DFT-LDA gives hafnium silicate in Cmmm, no. 65 an atomic volume of 9.9 Å^3/atom. In the lab, HfSiO4 (I41/amd) shows a volume of 10.73 Å³/atom (diffraction).
DFT (PBE) predicts that Y<sub>4</sub>CaCdSe<sub>8</sub> (yttrium calcium cadmium selenide) in F-43m, no. 216 has an atomic volume of 30.2 Å^3/atom.
PET-OMat-S+D3(BJ) (machine-learned potential) predicts that sodium orthovanadate in I-42m, no. 121 has an atomic volume of 14.9 Å^3/atom.
DFT (PBEsol) predicts that intermetallic Hf<sub>2</sub>Pd in I4/mmm, no. 139 has an atomic volume of 18.9 Å^3/atom. In experiments on it, the volume is 19.48 Å³/atom (diffraction).
DFT (PBEsol) gives antifluorite dicalcium silicide an atomic volume of 29.8 Å^3/atom.
DFT (PBEsol) gives In12P6As3BiSb2 in P1 an atomic volume of 28.5 Å^3/atom.
MEAM (force field) predicts that intermetallic Mn<sub>2</sub>Fe<sub>2</sub>Co in C2/m, no. 12 has an atomic volume of 11.8 Å^3/atom.
DFT (PBEsol) predicts that BaCaSr₂Zr₄O₁₂ in Imm2 has an atomic volume of 14.3 Å^3/atom.
PET-OMat-S (machine-learned potential) gives BaMg<sub>2</sub>PbSb (barium magnesium lead antimonide) in Pmm2, no. 25 an atomic volume of 30.9 Å^3/atom.
SevenNet-0 (machine-learned potential) predicts that intermetallic BaAl<sub>4</sub> in I4/mmm, no. 139 has an atomic volume of 23.9 Å^3/atom.
DFT (PBEsol) gives Co<sub>2</sub>NiSi<sub>6</sub> (cobalt nickel silicide) in P-3m1, no. 164 an atomic volume of 12.7 Å^3/atom.
rigid-ion Morse (force field) predicts that MgZnAl<sub>4</sub>O<sub>8</sub> (magnesium zinc aluminum oxide) in F-43m, no. 216 has an atomic volume of 9.4 Å^3/atom.
SevenNet-l3i5 (machine-learned potential) predicts that cubic indium nitride has an atomic volume of 16.2 Å^3/atom. In the lab, InN (P63mc) shows a volume of 15.39 Å³/atom (diffraction).
DFT (PBEsol) gives Mg3F2Br4 in I4/mmm an atomic volume of 25.1 Å^3/atom.
DFT (PBEsol) gives Na2MoO4 in Fd-3m an atomic volume of 13.4 Å^3/atom. Measurements on it find a volume of 13.50 Å³/atom (298 K, diffraction).
DFT (PBEsol) predicts that In2AlPSb2 in Cm has an atomic volume of 29.2 Å^3/atom.
MACE-MPA-0 (machine-learned potential) predicts that chalcopyrite MgSiN2 in I-42d has an atomic volume of 10.8 Å^3/atom.
r2SCAN meta-GGA gives intermetallic LiMgAg<sub>2</sub> in P4/mmm, no. 123 an atomic volume of 17.1 Å^3/atom.
DFT (PBE) predicts that CdSnP2 in R3m has an atomic volume of 26.5 Å^3/atom.
DFT (PBEsol) predicts that HfTiZr<sub>2</sub>O<sub>8</sub> (hafnium titanium zirconium oxide) in C222, no. 21 has an atomic volume of 13.4 Å^3/atom.
DFT (PBEsol) predicts that Heusler TiRu2Al in Fm-3m has an atomic volume of 13.7 Å^3/atom.
non-SCC DFTB (tight binding) gives alpha-cristobalite silica an atomic volume of 13.5 Å^3/atom. As measured, it has a volume of 14.40 Å³/atom (338 K, diffraction).
DFT (PBEsol) predicts that HfZrTi<sub>2</sub>O<sub>8</sub> (hafnium zirconium titanium oxide) in Pm, no. 6 has an atomic volume of 18.4 Å^3/atom.
PET-OMAD-S (machine-learned potential) predicts that Ga<sub>5</sub>P<sub>2</sub>As<sub>3</sub> in R3m, no. 160 has an atomic volume of 21.6 Å^3/atom.
MACE-MPA-0 (machine-learned potential) gives intermetallic BaSrAl<sub>8</sub> in C2/m, no. 12 an atomic volume of 22.9 Å^3/atom.
DFT-LDA gives CdZn5Se6 in P3m1 an atomic volume of 22.4 Å^3/atom.
r2SCAN meta-GGA predicts that SnGeSi<sub>2</sub>O<sub>8</sub> in Immm, no. 71 has an atomic volume of 9.2 Å^3/atom.
DFT-LDA gives intermetallic Pt<sub>4</sub>Ag<sub>4</sub>Mg<sub>3</sub>Pb in Pmm2, no. 25 an atomic volume of 17.7 Å^3/atom.
DFT (PBE) predicts that ZrSiS in P4/nmm has an atomic volume of 17.1 Å^3/atom. Measurements on it find a volume of 16.95 Å³/atom (diffraction).
DFT (PBEsol) gives KRbH2 in P4/mmm an atomic volume of 24.1 Å^3/atom.
SevenNet-l3i5 (machine-learned potential) predicts that zinc metastannate in C2/m, no. 12 has an atomic volume of 14.3 Å^3/atom.
DFT (PBE) gives intermetallic TaWMo in Fmm2, no. 42 an atomic volume of 16.6 Å^3/atom.